Simulation summary

Crystal & Space group & expt. & Functional & Remark & Total magnetic moment per atom [Bohr magnetons per atom] \\
\hline
Pd6GaSb2 & P-62m & - & r2SCAN meta-GGA & - & 0.00 \\
V$_{4}$Mn$_{5}$Mg$_{7}$O$_{16}$ & P$\bar{4}$m2 & - & r2SCAN meta-GGA & - & 0.00 \\
Au$_{3}$CuTe$_{4}$ & C2/m & - & r²SCAN+rVV10 & - & 0.00 \\
CuY$_{2}$O$_{4}$ & Cmce & - & r²SCAN+U & - & 0.00 \\
TiCuS$_{2}$ & C2/m & - & r²SCAN+rVV10 & - & 0.00 \\
ZnCoMn$_{2}$ & P4/mmm & - & r2SCAN meta-GGA & - & 2.08 \\
NiMnY$_{2}$ & Pmc2$_{1}$ & - & r2SCAN meta-GGA & - & 0.00 \\
TiLu$_{4}$N$_{5}$ & I4/m & - & r2SCAN meta-GGA & - & 0.00 \\
MoTa$_{2}$N$_{5}$ & Pnn2 & - & r2SCAN meta-GGA & - & 0.00 \\
InSi6 & Cmcm & - & r2SCAN meta-GGA & - & 0.00 \\
Sn$_{2}$MnHf & C2/m & - & r2SCAN meta-GGA & the magnetic order is undecided & 0.07 \\
Cr$_{2}$HoO$_{5}$ & P2$_{1}$/c & - & r²SCAN+U & 4f moments left out & 0.00 \\
HfGe$_{4}$Bi$_{5}$ & Pm & - & r²SCAN+rVV10 & - & 0.00 \\
hexagonal MnPtGa & P63/mmc & saturation moment per atom = 1.05 μB (Ni2In type, powder, magnetometry) & r2SCAN meta-GGA & - & 1.36 \\
3C-germanium carbide & - & - & r²SCAN+rVV10 & - & 0.00 \\
Ti$_{4}$Mg$_{3}$O$_{8}$ & Immm & - & r²SCAN+U & - & 0.00 \\
MoSc$_{2}$N$_{4}$ & R3m & - & r2SCAN meta-GGA & - & 0.00 \\
GdIBr & R3m & - & r2SCAN meta-GGA & the magnetic order is undecided & 2.67 \\
YZrIrO6 & Pca21 & - & r²SCAN+rVV10 & - & 0.00 \\
In$_{2}$GeO$_{2}$ & P2$_{1}$ & - & r2SCAN meta-GGA & - & 0.00 \\
Nb3Mn20C6 & Fm-3m & - & r2SCAN meta-GGA & - & 0.00 \\
TiIr2O6 & Pmn21 & - & r2SCAN meta-GGA & - & 0.00 \\
CrLu$_{3}$Pr$_{3}$SbTe & P$\bar{6}$ & - & r2SCAN meta-GGA & 4f moments left out & 0.00 \\
Sc$_{4}$Be$_{10}$Sr$_{5}$O$_{21}$ & Imm2 & - & r2SCAN meta-GGA & - & 0.00 \\